CoMo6Te6 (C2/m)
functional: r2SCAN+rVV10
remark: the magnetic order is undecided
magnetization M: 0.1 μB per atom

Pd3Te2 (P-421m)
functional: r2SCAN
mean atomic volume: 22 Å³/atom

Y3GaO6 (Ia-3), no spin
functional: r2SCAN+U
formation energy: -3.4 eV atom⁻¹

K3Cu5Te4 (P-3m1)
functional: HSE06+D3
formation energy: -0.5 eV atom⁻¹

dinickel boride (Ni2B) (I4/mcm), (211)-oriented surface, no spin
functional: r2SCAN
surface energy γ: 2.4 J/m²

YMnNi4 (F-43m)
functional: r2SCAN
site magnetic moment (max.): 4.14 μB
magnetic polarization J: 0.80 T
modulus of the electron spin polarization P(EF): 73 %
FM stabilisation energy against the most favourable competing order: 30 meV per magnetic atom

Nb3N2 (P-31m)
functional: r2SCAN
formation energy: -1.1 eV atom⁻¹

P2S7 (P21/c)
functional: r2SCAN+rVV10
bulk modulus K: 12 GPa

CrGe4 (Im-3m)
functional: r2SCAN
formation energy: 0.3 eV atom⁻¹

AlVO4-type AlPO4 (P-1)
functional: r2SCAN
mean atomic volume: 10 Å³/atom
experimental value: AlPO4 (P3121): volume 12.86 Å³/atom (diffraction)

La6NbNi (P21/m)
functional: r2SCAN
remark: the magnetic order is undecided
site magnetic moment (max.): 0.06 μB
magnetic polarization J: 0.02 T
modulus of the electron spin polarization P(EF): 10 %
FM stabilisation energy against the most favourable competing order: 1 meV per magnetic atom

MgHf3Mo (P3)
functional: r2SCAN
mean atomic volume: 21 Å³/atom

YRuO4 (P21/c)
functional: r2SCAN
density: 5.88 g/cm³
ΔE vs. competing phases: -33 meV atom⁻¹
cohesion energy: 5.93 eV atom⁻¹

YOsO4 (Pc)
functional: HSE06
mean atomic volume: 12 Å³/atom

CaFeScO4 (P4122)
functional: r2SCAN+U
mean atomic volume: 12 Å³/atom

Ta6AuC5 (P63/mmc)
functional: r2SCAN
formation energy: -0.6 eV atom⁻¹

ZnVS3 (C2221)
functional: r2SCAN+rVV10
magnetization M: 0.0 μB per atom

CeScCdH7 (C2/m)
functional: r2SCAN+rVV10
remark: the magnetic order is undecided
site magnetic moment (max.): 0.79 μB
magnetic polarization J: 0.10 T
modulus of the electron spin polarization P(EF): 59 %
FM stabilisation energy against the most favourable competing order: 1 meV per magnetic atom

silicon-I
functional: HSE06
computed band gap: 1.1 eV
experimental value: band gap 1.12 eV (cubic, 298 K)

ScTiFe2 (Cmcm)
functional: PBEsol
mean atomic volume: 13 Å³/atom

Ca2C3 (C2/m)
functional: r2SCAN+rVV10
computed band gap: 1.3 eV

Mn6GaGe (P-6m2)
functional: r2SCAN
formation energy: -0.1 eV atom⁻¹

half-Heusler YNiBi
functional: MS2
magnetization M: 0.0 μB per atom

Cu3ZnO4 (P42/mmc)
functional: r2SCAN
magnetization M: 0.0 μB per atom

Cu2P(331) (Fm-3m)
functional: r2SCAN+rVV10
electron work function: 4.8 eV

Fe9O10 (P-1)
functional: spin-polarised G0W0@HSE06
separation between the conduction band edge and the lowest unoccupied d level in G₀W₀ starting from HSE06: 0.00 eV

NiInO3 (Ibca)
functional: r2SCAN+U
magnetization M: 0.2 μB per atom

Pd3Ge (Cmcm)
functional: r2SCAN
mean atomic volume: 16 Å³/atom

Fe6Pd (P-3m1)
functional: r2SCAN
mean atomic volume: 13 Å³/atom

K4Ti2ZnAs4 (P-42m)
functional: r2SCAN
computed band gap: 0.3 eV

KBa5Hf4OsTcO18 (P2/m)
functional: r2SCAN
density: 8.00 g/cm³
ΔE vs. competing phases: -3 meV atom⁻¹
cohesion energy: 6.49 eV atom⁻¹

SrNi2As2 (I4/mmm)
functional: r2SCAN
mean atomic volume: 18 Å³/atom